| Crystal | Symmetry | System | Method | Remark | Result | measured |
|---|---|---|---|---|---|---|
| Ga4SnBi2Se | No. 121 | - | r2SCAN | without LO-TO splitting | highest Γ-point phonon frequency 217 cm-1 | - |
| BiSbOS2 | No. 46 | on the lattice of YBiOS2 | r2SCAN | without LO-TO splitting | highest Γ-point phonon frequency 452 cm-1 | - |
| Cs3TaS4 | No. 217 | - | HSE06 | - | ΔHf -1.38 eV/atom | - |
| cubic diamond (carbon) | - | -2.4% uniaxial strain along [111] | PBEsol | - | atomic volume 5.5 Å³ per atom | unstrained C (Fd-3m): volume 5.67 Å³/atom (303 K, diffraction) |
| AgAlSiTeSe3 | No. 1 | - | TASK | - | me* 0.77 m_0 | - |
| Sc2Rh2Zn | No. 71 | - | MACE-MPA-0 (machine-learned potential) | without LO-TO splitting | highest Γ-point phonon frequency 242 cm-1 | - |
| LaPt3P | P4mm | - | HSE06 | - | K0 168 GPa | - |
| chalcopyrite copper gallium telluride | No. 122 | - | PET-OMat-S+D3(BJ) (machine-learned potential) | - | softest optical mode frequency at q = 0 (negative if unstable) 52.02 cm-1 | - |
| Cs2PbBr3I | No. 107 | - | r2SCAN | - | lattice parameter a 5.912 Å; lattice parameter c 18.79 Å; mass per unit volume 4.246 g/cm³; ⟨dNN⟩ 3.218 Å; average Br nearest-neighbor distance 2.959 Å | - |
| Ca2Mg2PAsI2 | No. 10 | - | PBEsol | - | aggregate shear-wave velocity VS 2.519 km/s; Debye temperature ΘD from the average sound velocity 276.9 K | - |
| CdSnSeTe | No. 156 | - | rVV10 | - | theoretical band gap 0.00 eV | - |
| GaB4N3P2 | No. 8 | - | HSE06 | - | theoretical band gap 0.00 eV | - |
| ScSeF | No. 12 | +2.25% biaxial strain in the (001) plane | vdW-DF | - | theoretical Eg (direct) 1.912 eV | - |
| PdCuAsO | No. 129 | - | PBEsol | - | softest optical mode frequency at q = 0 (negative if unstable) 29.13 cm-1 | - |
| CdHg3TeSe3 | No. 8 | - | PET-OMat-S (machine-learned potential) | - | ΔHf -0.28 eV/atom | - |
| TiAg | No. 164 | 4 + 4 superlattice | LDA | - | average DOS within approximately ±0.4 eV of the Fermi level 0.854 states/eV per atom | - |